Computed values

[r2SCAN] BaNiCl6 (No. 166), 2 GPa: absorption edge at α = 10 μm⁻¹ = 0.935 eV, optical reflectivity at a wavelength of 589 nm = 22.53 %, real refractive index (589 nm) = 1.592, extinction coefficient κ (λ = 589 nm) = 1.225, real refractive index (193 nm) = 1.933, extinction coefficient κ (λ = 193 nm) = 0.041
[BEEF-vdW] Lu2ScInN (P4/mmm): elastic modulus C33 = 187.8 GPa, elastic modulus C44 = 76.14 GPa, Poisson's ratio ν_H in the Hill approximation = 0.196, longitudinal wave speed c_L in a polycrystal = 4.702 km/s, polycrystalline shear wave velocity = 2.892 km/s, Debye temperature (elastic) = 350.8 K
[r2SCAN+D3(BJ)] Pt5S3Se6Te (No. 156): theoretical energy gap = 0.00 eV
[PBEsol] BaSrMnO4 (No. 107): average volume per atom = 13.4 Å³ per atom
[PBEsol] Rb2LiAgBr2Cl2 (No. 25): average volume per atom = 29.1 Å³ per atom
[HSE06] PdNiSb4 (No. 123): density of states N(E) averaged over approximately E_F ± 0.2 eV = 0.234 states/eV per atom
[PBEsol] fcc Ir: theoretical energy gap = 0.00 eV [lab value: band gap = 0 eV (a metal, no gap)]
[AM05] Ag2Al3 (No. 139), constrained to the Ru2Al3 lattice: density of states N(E) averaged over approximately E_F ± 0.2 eV = 0.403 states/eV per atom
[HSE06] TaMoIr2Co4 (Amm2) (remark: doubtful: the cell isn't fully relaxed): theoretical energy gap = 0.00 eV
[PBEsol] SrSnHf2O6 (No. 123): enthalpy of formation = -2.90 eV/atom
[vdW-DF-cx] Ag4CuAl3 (No. 10): density of states N(E) averaged over approximately E_F ± 0.2 eV = 0.256 states/eV per atom
[r2SCAN] V2NiRu7Si6 (No. 42), -2.25% (001) biaxial strain, out-of-plane dimension fixed: density of states N(E) averaged over approximately E_F ± 0.4 eV = 0.456 states/eV per atom, energy difference ΔE with respect to the unstrained lattice = 26.83 meV atom⁻¹, mean biaxial stress (tension positive) = -15.87 GPa